Computed values

compound & space group & theory & remark & result & experimental value \\
\hline
In$_2$SnTe & I$\bar{4}$2d, No. 122 & Boltzmann equation in r2SCAN+rVV10 & - & fractional contribution of intermode tunnelling to κ$_{ph}$ at T = 300 K from the phonon Boltzmann equation in r2SCAN 2.45 %; κ$_L$,max/κ$_L$,min at 300 K (r2SCAN, BTE) 1.12; lowest principal lattice thermal conductivity at 300 K from the phonon Boltzmann equation with r2SCAN force constants 3.67 W/m·K; ⟨Γ/ω⟩ (phonon BTE, r2SCAN, 300 K) 2.02 %; mean phonon thermal conductivity κ$_{ph}$ at 300 K calculated using r2SCAN with van der Waals corrections 3.98 W/m·K & - \\
CuZn$_2$AlTe$_4$ & I$\bar{4}$2m, No. 121 & Boltzmann equation in r2SCAN & - & fractional contribution of intermode tunnelling to κ$_{ph}$ at T = 300 K from the phonon Boltzmann equation in r2SCAN 0.90 %; κ$_L$,max/κ$_L$,min at 300 K (r2SCAN, BTE) 1.01; lowest principal lattice thermal conductivity at 300 K from the phonon Boltzmann equation with r2SCAN force constants 11.22 W/m·K; mode-averaged phonon linewidth normalized by frequency at 300 K with the r2SCAN meta-GGA 1.0 %; Tr(κ$_L$)/3 at 300 K from DFT (r2SCAN) and the Boltzmann transport equation 11.30 W/m·K & - \\
Cu$_2$InGaSeS$_3$ & P1, No. 1 & Boltzmann equation in r2SCAN & - & fractional contribution of intermode tunnelling to κ$_{ph}$ at T = 300 K from the phonon Boltzmann equation in r2SCAN 1.54 %; κ$_L$,max/κ$_L$,min at 300 K (r2SCAN, BTE) 1.20; lowest principal lattice thermal conductivity at 300 K from the phonon Boltzmann equation with r2SCAN force constants 6.10 W/m·K; ⟨Γ/ω⟩ (phonon BTE, r2SCAN, 300 K) 2.46 %; Tr(κ$_L$)/3 at 300 K from DFT (r2SCAN) and the Boltzmann transport equation 6.58 W/m·K & - \\
PbGe$_3$Te$_4$ & R3m, No. 160 & Boltzmann equation in r2SCAN+rVV10 & - & fractional contribution of intermode tunnelling to κ$_{ph}$ at T = 300 K from the phonon Boltzmann equation in r2SCAN 9.51 %; maximum-to-minimum directional phonon thermal conductivity ratio at 300 K from vdW-corrected r²SCAN 1.14; lowest directional κ$_L$ at 300 K (r2SCAN+vdW) 1.40 W/m·K; average frequency-normalised phonon broadening at 300 K from r2SCAN including dispersion interactions 2.7 %; Tr(κ$_L$)/3 at 300 K from DFT (r2SCAN) and the Boltzmann transport equation 1.53 W/m·K & - \\
ZnBe$_2$Te$_3$ & Cc, No. 9 & Boltzmann equation in r2SCAN+rVV10 & - & fractional contribution of intermode tunnelling to κ$_{ph}$ at T = 300 K from the phonon Boltzmann equation in r2SCAN 0.55 %; κ$_L$,max/κ$_L$,min at 300 K (r2SCAN, BTE) 1.17; lowest principal lattice thermal conductivity at 300 K from the phonon Boltzmann equation with r2SCAN force constants 16.70 W/m·K; ⟨Γ/ω⟩ (phonon BTE, r2SCAN, 300 K) 0.49 %; mean phonon thermal conductivity κ$_{ph}$ at 300 K calculated using r2SCAN with van der Waals corrections 18.23 W/m·K & - \\
In$_6$TeO$_{12}$ & R$\bar{3}$, No. 148 & Boltzmann equation in r2SCAN & - & fractional contribution of intermode tunnelling to κ$_{ph}$ at T = 300 K from the phonon Boltzmann equation in r2SCAN 9.82 %; κ$_L$,max/κ$_L$,min at 300 K (r2SCAN, BTE) 1.34; lowest principal lattice thermal conductivity at 300 K from the phonon Boltzmann equation with r2SCAN force constants 4.56 W/m·K; ⟨Γ/ω⟩ (phonon BTE, r2SCAN, 300 K) 2.44 %; orientationally averaged κ$_{lat}$ at 300 K from r2SCAN 5.07 W/m·K & - \\
MoSe2 & R3m & Boltzmann equation in r2SCAN+rVV10 & relaxed again to a volume 10% larger than its try's & fractional contribution of intermode tunnelling to κ$_{ph}$ at T = 300 K from the phonon Boltzmann equation in r2SCAN 0.07 %; κ$_L$,max/κ$_L$,min at 300 K (r2SCAN, BTE) 19.61; lowest principal lattice thermal conductivity at 300 K from the phonon Boltzmann equation with r2SCAN force constants 2.53 W/m·K; ⟨Γ/ω⟩ (phonon BTE, r2SCAN, 300 K) 0.31 %; Tr(κ$_L$)/3 at 300 K from DFT (r2SCAN) and the Boltzmann transport equation 33.98 W/m·K & MoSe2 (P63/mmc): thermal conductivity = 2.5 W/(m K) (along c, 295 K, time-domain thermoreflectance) \\
PbSb2Te4 & R-3m & Boltzmann equation in r2SCAN+rVV10 & - & fractional contribution of intermode tunnelling to κ$_{ph}$ at T = 300 K from the phonon Boltzmann equation in r2SCAN 18.46 %; κ$_L$,max/κ$_L$,min at 300 K (r2SCAN, BTE) 2.33; lowest principal lattice thermal conductivity at 300 K from the phonon Boltzmann equation with r2SCAN force constants 0.56 W/m·K; ⟨Γ/ω⟩ (phonon BTE, r2SCAN, 300 K) 3.90 %; mean phonon thermal conductivity κ$_{ph}$ at 300 K calculated using r2SCAN with van der Waals corrections 1.06 W/m·K & - \\
Ruddlesden-Popper Ca$_3$Ti$_2$O$_7$ & - & Boltzmann equation in r2SCAN & - & fractional contribution of intermode tunnelling to κ$_{ph}$ at T = 300 K from the phonon Boltzmann equation in r2SCAN 31.91 %; κ$_L$,max/κ$_L$,min at 300 K (r2SCAN, BTE) 1.09; lowest principal lattice thermal conductivity at 300 K from the phonon Boltzmann equation with r2SCAN force constants 3.32 W/m·K; ⟨Γ/ω⟩ (phonon BTE, r2SCAN, 300 K) 3.78 %; Tr(κ$_L$)/3 at 300 K from DFT (r2SCAN) and the Boltzmann transport equation 3.50 W/m·K & - \\
Sc$_2$TiO$_5$ & Cmc2$_1$, No. 36 & Boltzmann equation in r2SCAN & - & fractional contribution of intermode tunnelling to κ$_{ph}$ at T = 300 K from the phonon Boltzmann equation in r2SCAN 7.08 %; κ$_L$,max/κ$_L$,min at 300 K (r2SCAN, BTE) 1.24; lowest principal lattice thermal conductivity at 300 K from the phonon Boltzmann equation with r2SCAN force constants 7.75 W/m·K; mode-averaged phonon linewidth normalized by frequency at 300 K with the r2SCAN meta-GGA 2.3 %; Tr(κ$_L$)/3 at 300 K from DFT (r2SCAN) and the Boltzmann transport equation 8.94 W/m·K & - \\
HfMoN$_2$ & Pnma, No. 62 & Boltzmann equation in r2SCAN & - & fractional contribution of intermode tunnelling to κ$_{ph}$ at T = 300 K from the phonon Boltzmann equation in r2SCAN 1.05 %; ⟨Γ/ω⟩ (phonon BTE, r2SCAN, 300 K) 0.96 % & - \\
BaSr$_2$O$_3$ & P$\bar{3}$m1, No. 164 & Boltzmann equation in r2SCAN & - & fractional contribution of intermode tunnelling to κ$_{ph}$ at T = 300 K from the phonon Boltzmann equation in r2SCAN 6.23 %; κ$_L$,max/κ$_L$,min at 300 K (r2SCAN, BTE) 1.02; lowest principal lattice thermal conductivity at 300 K from the phonon Boltzmann equation with r2SCAN force constants 4.15 W/m·K; mode-averaged phonon linewidth normalized by frequency at 300 K with the r2SCAN meta-GGA 3.8 %; Tr(κ$_L$)/3 at 300 K from DFT (r2SCAN) and the Boltzmann transport equation 4.21 W/m·K & - \\
Cu$_2$InAlSe$_4$ & I$\bar{4}$, No. 82 & Boltzmann equation in r2SCAN & - & fractional contribution of intermode tunnelling to κ$_{ph}$ at T = 300 K from the phonon Boltzmann equation in r2SCAN 2.14 %; κ$_L$,max/κ$_L$,min (r2SCAN, 300 K) 1.03; lattice thermal conductivity along the least conductive direction at 300 K (r2SCAN) 5.07 W/m·K; mode-averaged phonon linewidth normalized by frequency at 300 K with the r2SCAN meta-GGA 2.4 %; Tr(κ$_L$)/3 at 300 K from DFT (r2SCAN) and the Boltzmann transport equation 5.12 W/m·K & - \\
Al$_2$BiP & I$\bar{4}$2d, No. 122 & Boltzmann equation in r2SCAN+rVV10 & - & fractional contribution of intermode tunnelling to κ$_{ph}$ at T = 300 K from the phonon Boltzmann equation in r2SCAN 0.43 %; κ$_L$,max/κ$_L$,min at 300 K (r2SCAN, BTE) 1.18; lowest principal lattice thermal conductivity at 300 K from the phonon Boltzmann equation with r2SCAN force constants 20.39 W/m·K; ⟨Γ/ω⟩ (phonon BTE, r2SCAN, 300 K) 0.55 %; Tr(κ$_L$)/3 at 300 K from DFT (r2SCAN) and the Boltzmann transport equation 22.87 W/m·K & - \\
HgZnS2 & P3m1 & Boltzmann equation in r2SCAN & - & fractional contribution of intermode tunnelling to κ$_{ph}$ at T = 300 K from the phonon Boltzmann equation in r2SCAN 5.00 %; κ$_L$,max/κ$_L$,min at 300 K (r2SCAN, BTE) 1.60; lowest principal lattice thermal conductivity at 300 K from the phonon Boltzmann equation with r2SCAN force constants 1.44 W/m·K; ⟨Γ/ω⟩ (phonon BTE, r2SCAN, 300 K) 4.00 %; Tr(κ$_L$)/3 at 300 K from DFT (r2SCAN) and the Boltzmann transport equation 2.01 W/m·K; direction-averaged κ$_L$ (r2SCAN, 300 K, 20 nm grains) 1.1 W/m·K & - \\
HfZrO4 & P-4m2 & Boltzmann equation in r2SCAN & - & fractional contribution of intermode tunnelling to κ$_{ph}$ at T = 300 K from the phonon Boltzmann equation in r2SCAN 15.78 %; κ$_L$,max/κ$_L$,min at 300 K (r2SCAN, BTE) 1.31; lowest principal lattice thermal conductivity at 300 K from the phonon Boltzmann equation with r2SCAN force constants 2.99 W/m·K; ⟨Γ/ω⟩ (phonon BTE, r2SCAN, 300 K) 7.04 %; orientationally averaged κ$_{lat}$ at 300 K from r2SCAN 3.61 W/m·K & - \\
LiNbO2 & P63/mmc & Boltzmann equation in r2SCAN & - & fractional contribution of intermode tunnelling to κ$_{ph}$ at T = 300 K from the phonon Boltzmann equation in r2SCAN 0.75 %; κ$_L$,max/κ$_L$,min (r2SCAN, 300 K) 5.21; lattice thermal conductivity along the least conductive direction at 300 K (r2SCAN) 5.34 W/m·K; mode-averaged phonon linewidth normalized by frequency at 300 K with the r2SCAN meta-GGA 1.5 %; Tr(κ$_L$)/3 at 300 K from DFT (r2SCAN) and the Boltzmann transport equation 20.33 W/m·K & - \\
dipotassium tritelluride & Pnma, No. 62 & Boltzmann equation in r2SCAN+rVV10 & - & fractional contribution of intermode tunnelling to κ$_{ph}$ at T = 300 K from the phonon Boltzmann equation in r2SCAN 20.47 %; κ$_L$,max/κ$_L$,min at 300 K (r2SCAN, BTE) 1.06; lowest principal lattice thermal conductivity at 300 K from the phonon Boltzmann equation with r2SCAN force constants 0.53 W/m·K; ⟨Γ/ω⟩ (phonon BTE, r2SCAN, 300 K) 4.95 %; Tr(κ$_L$)/3 at 300 K from DFT (r2SCAN) and the Boltzmann transport equation 0.54 W/m·K & - \\
KAlSb$_4$ & Pnma, No. 62 & Boltzmann equation in r2SCAN & - & fractional contribution of intermode tunnelling to κ$_{ph}$ at T = 300 K from the phonon Boltzmann equation in r2SCAN 5.52 %; κ$_L$,max/κ$_L$,min at 300 K (r2SCAN, BTE) 4.43; lowest principal lattice thermal conductivity at 300 K from the phonon Boltzmann equation with r2SCAN force constants 0.66 W/m·K; ⟨Γ/ω⟩ (phonon BTE, r2SCAN, 300 K) 1.56 %; Tr(κ$_L$)/3 at 300 K from DFT (r2SCAN) and the Boltzmann transport equation 1.42 W/m·K & - \\
Na3CuO2 & P42/mnm & Boltzmann equation in r2SCAN & - & fractional contribution of intermode tunnelling to κ$_{ph}$ at T = 300 K from the phonon Boltzmann equation in r2SCAN 15.21 %; κ$_L$,max/κ$_L$,min at 300 K (r2SCAN, BTE) 1.28; lowest principal lattice thermal conductivity at 300 K from the phonon Boltzmann equation with r2SCAN force constants 2.51 W/m·K; ⟨Γ/ω⟩ (phonon BTE, r2SCAN, 300 K) 3.43 %; orientationally averaged κ$_{lat}$ at 300 K from r2SCAN 2.74 W/m·K & - \\
AgZn$_2$InS$_4$ & I$\bar{4}$2m, No. 121 & Boltzmann equation in r2SCAN & - & fractional contribution of intermode tunnelling to κ$_{ph}$ at T = 300 K from the phonon Boltzmann equation in r2SCAN 2.52 %; κ$_L$,max/κ$_L$,min at 300 K (r2SCAN, BTE) 1.14; lowest principal lattice thermal conductivity at 300 K from the phonon Boltzmann equation with r2SCAN force constants 3.47 W/m·K; ⟨Γ/ω⟩ (phonon BTE, r2SCAN, 300 K) 1.41 %; Tr(κ$_L$)/3 at 300 K from DFT (r2SCAN) and the Boltzmann transport equation 3.80 W/m·K & - \\
AgAuO2 & P21/c & Boltzmann equation in r2SCAN & - & fractional contribution of intermode tunnelling to κ$_{ph}$ at T = 300 K from the phonon Boltzmann equation in r2SCAN 1.86 %; κ$_L$,max/κ$_L$,min at 300 K (r2SCAN, BTE) 1.61; lattice thermal conductivity along the least conductive direction at 300 K (r2SCAN) 5.59 W/m·K; ⟨Γ/ω⟩ (phonon BTE, r2SCAN, 300 K) 1.32 %; Tr(κ$_L$)/3 at 300 K from DFT (r2SCAN) and the Boltzmann transport equation 6.75 W/m·K & - \\
Mg$_2$In$_2$SeS$_4$ & P$\bar{3}$m1, No. 164 & Boltzmann equation in r2SCAN+rVV10 & - & fractional contribution of intermode tunnelling to κ$_{ph}$ at T = 300 K from the phonon Boltzmann equation in r2SCAN 2.46 %; κ$_L$,max/κ$_L$,min at 300 K (r2SCAN, BTE) 5.61; lowest principal lattice thermal conductivity at 300 K from the phonon Boltzmann equation with r2SCAN force constants 1.61 W/m·K; ⟨Γ/ω⟩ (phonon BTE, r2SCAN, 300 K) 2.27 %; directionally averaged κ$_L$ at 300 K (r2SCAN, with vdW corrections for layers and chains) 6.56 W/m·K & - \\
Mg$_3$ZnTe$_4$ & P$\bar{4}$3m, No. 215 & Boltzmann equation in r2SCAN & - & fractional contribution of intermode tunnelling to κ$_{ph}$ at T = 300 K from the phonon Boltzmann equation in r2SCAN 0.98 %; κ$_L$,max/κ$_L$,min at 300 K (r2SCAN, BTE) 1.00; lowest principal lattice thermal conductivity at 300 K from the phonon Boltzmann equation with r2SCAN force constants 11.65 W/m·K; ⟨Γ/ω⟩ (phonon BTE, r2SCAN, 300 K) 0.92 %; orientationally averaged κ$_{lat}$ at 300 K from r2SCAN 11.6 W/m·K & - \\
Lu$_2$Mo$_4$O$_{15}$ & P2$_1$/c, No. 14 & Boltzmann equation in r2SCAN & - & fractional contribution of intermode tunnelling to κ$_{ph}$ at T = 300 K from the phonon Boltzmann equation in r2SCAN 37.22 %; κ$_L$,max/κ$_L$,min (r2SCAN, 300 K) 1.37; lattice thermal conductivity along the least conductive direction at 300 K (r2SCAN) 1.00 W/m·K; mode-averaged phonon linewidth normalized by frequency at 300 K with the r2SCAN meta-GGA 4.3 %; Tr(κ$_L$)/3 at 300 K from DFT (r2SCAN) and the Boltzmann transport equation 1.23 W/m·K & - \\
IGZO & R3m, No. 160 & Boltzmann equation in r2SCAN & - & fractional contribution of intermode tunnelling to κ$_{ph}$ at T = 300 K from the phonon Boltzmann equation in r2SCAN 1.00 %; κ$_L$,max/κ$_L$,min at 300 K (r2SCAN, BTE) 1.51; lowest principal lattice thermal conductivity at 300 K from the phonon Boltzmann equation with r2SCAN force constants 16.75 W/m·K; ⟨Γ/ω⟩ (phonon BTE, r2SCAN, 300 K) 1.40 %; orientationally averaged κ$_{lat}$ at 300 K from r2SCAN 22.4 W/m·K & - \\
RbSn$_3$As$_3$ & Pnma, No. 62 & Boltzmann equation in r2SCAN & - & fractional contribution of intermode tunnelling to κ$_{ph}$ at T = 300 K from the phonon Boltzmann equation in r2SCAN 5.73 %; κ$_L$,max/κ$_L$,min at 300 K (r2SCAN, BTE) 12.67; lowest principal lattice thermal conductivity at 300 K from the phonon Boltzmann equation with r2SCAN force constants 0.24 W/m·K; ⟨Γ/ω⟩ (phonon BTE, r2SCAN, 300 K) 1.26 %; orientationally averaged κ$_{lat}$ at 300 K from r2SCAN 1.3 W/m·K & - \\
YAlGeO$_5$ & Pbam, No. 55 & Boltzmann equation in r2SCAN & - & fractional contribution of intermode tunnelling to κ$_{ph}$ at T = 300 K from the phonon Boltzmann equation in r2SCAN 5.75 %; κ$_L$,max/κ$_L$,min at 300 K (r2SCAN, BTE) 1.32; lowest principal lattice thermal conductivity at 300 K from the phonon Boltzmann equation with r2SCAN force constants 9.27 W/m·K; mode-averaged phonon linewidth normalized by frequency at 300 K with the r2SCAN meta-GGA 1.2 %; orientationally averaged κ$_{lat}$ at 300 K from r2SCAN 10.9 W/m·K & - \\
CuCdAlTe$_3$ & Cm, No. 8 & Boltzmann equation in r2SCAN+rVV10 & - & fractional contribution of intermode tunnelling to κ$_{ph}$ at T = 300 K from the phonon Boltzmann equation in r2SCAN 0.98 %; κ$_L$,max/κ$_L$,min at 300 K (r2SCAN, BTE) 1.27; lowest principal lattice thermal conductivity at 300 K from the phonon Boltzmann equation with r2SCAN force constants 5.00 W/m·K; ⟨Γ/ω⟩ (phonon BTE, r2SCAN, 300 K) 1.46 %; mean phonon thermal conductivity κ$_{ph}$ at 300 K calculated using r2SCAN with van der Waals corrections 5.54 W/m·K & - \\
MgZn$_2$S$_3$ & Cmc2$_1$, No. 36 & Boltzmann equation in r2SCAN & - & fractional contribution of intermode tunnelling to κ$_{ph}$ at T = 300 K from the phonon Boltzmann equation in r2SCAN 0.91 %; κ$_L$,max/κ$_L$,min at 300 K (r2SCAN, BTE) 1.17; lowest principal lattice thermal conductivity at 300 K from the phonon Boltzmann equation with r2SCAN force constants 14.41 W/m·K; ⟨Γ/ω⟩ (phonon BTE, r2SCAN, 300 K) 1.34 %; orientationally averaged κ$_{lat}$ at 300 K from r2SCAN 15.6 W/m·K & - \\
InGa$_2$Sb$_3$ & Cc, No. 9 & Boltzmann equation in r2SCAN+rVV10 & - & fractional contribution of intermode tunnelling to κ$_{ph}$ at T = 300 K from the phonon Boltzmann equation in r2SCAN 0.86 %; κ$_L$,max/κ$_L$,min at 300 K (r2SCAN, BTE) 1.13; lowest principal lattice thermal conductivity at 300 K from the phonon Boltzmann equation with r2SCAN force constants 12.56 W/m·K; ⟨Γ/ω⟩ (phonon BTE, r2SCAN, 300 K) 0.65 %; Tr(κ$_L$)/3 at 300 K from DFT (r2SCAN) and the Boltzmann transport equation 13.33 W/m·K & - \\
BaGa$_4$O$_7$ & C2/c, No. 15 & Boltzmann equation in r2SCAN & - & fractional contribution of intermode tunnelling to κ$_{ph}$ at T = 300 K from the phonon Boltzmann equation in r2SCAN 8.34 %; κ$_L$,max/κ$_L$,min at 300 K (r2SCAN, BTE) 1.67; lowest principal lattice thermal conductivity at 300 K from the phonon Boltzmann equation with r2SCAN force constants 3.70 W/m·K; mode-averaged phonon linewidth normalized by frequency at 300 K with the r2SCAN meta-GGA 1.9 %; orientationally averaged κ$_{lat}$ at 300 K from r2SCAN 4.62 W/m·K & - \\